| Formula | Symmetry | System | Functional | Remark | Result | experimental value |
|---|---|---|---|---|---|---|
| LiVIrGa | F-43m | - | r²SCAN+rVV10 | without LO-TO splitting | highest optical phonon frequency at Γ 454 cm-1 | - |
| Ta$_{2}$Nb | #164 | - | anisotropic Eliashberg theory in PBEsol | - | superconducting transition temperature from anisotropic Eliashberg theory 8.0 K | - |
| BiPd$_{2}$Te$_{3}$ | #156 | - | r²SCAN+rVV10 | - | intraband plasma frequency maximised over crystal directions 5.07 eV; mean in-plane plasma energy ħω_p 5.07 eV | - |
| cubic RbCaF$_{3}$ | - | - | G0W0 from r²SCAN | - | offset of the lowest direct bandgap above the fundamental bandgap in one-shot GW before excitonic corrections 0.13 eV | - |
| SnAs$_{2}$S | #31 | gap: HSE06, wavelength: 589, thickness: 500 | an independent-particle absorption spectrum (r²SCAN+rVV10, shifted to HSE06's gap) | - | theoretical optical absorption edge minus bandgap 0.21 eV; variation of the optical absorption onset with polarisation 0.22 eV; absorption coefficient at 589 nm 18.12 per μm; theoretical maximum solar cell efficiency for a film 500 nm thick 23.7 %; RI at 589 nm 4.42; optical anisotropy Δn (589 nm) 0.776 | - |
| GaSi$_{2}$As | #156 | - | r2SCAN meta-GGA | - | volumetric mass density 3.89 g/cm^3; formation energy with respect to competing phases 33 meV per atom; E$_{coh}$ 3.95 eV per atom | - |
| Sr$_{2}$CaNiSi | #187 | - | GGA-PBEsol | - | magnetic moment 0.0 Bohr magnetons per atom | - |
| Na$_{2}$PbSnF$_{6}$ | #146 | - | r2SCAN meta-GGA | without LO-TO splitting | highest optical phonon frequency at Γ 383 cm-1 | - |
| LiCoAlSi | #216 | - | r2SCAN meta-GGA | - | volumetric mass density 4.44 g/cm^3; E$_{coh}$ 3.98 eV per atom; density of states at the Fermi energy 0.314 per eV per atom | - |
| Mg$_{2}$AuAl$_{3}$ | #194 | - | r2SCAN meta-GGA | - | solar absorptance of a flat surface 27 %; plasmonic quality factor −ε$_{1}$/ε$_{2}$ at 250 nm 1.95; power reflection coefficient at 250 nm 74 %; daylight transmittance at a film thickness of 10 nm 13 % | - |
| LiHg$_{2}$In$_{2}$ | #139 | - | r²SCAN+rVV10, from the optical spectrum | - | free-carrier plasma energy 7.26 eV | - |
| cubic perovskite BaZrO$_{3}$ | - | - | r2SCAN meta-GGA | without LO-TO splitting | highest optical phonon frequency at Γ 495 cm-1 | highest zone-centre phonon = 520 cm⁻¹ (cubic perovskite, ceramic, IR spectroscopy) |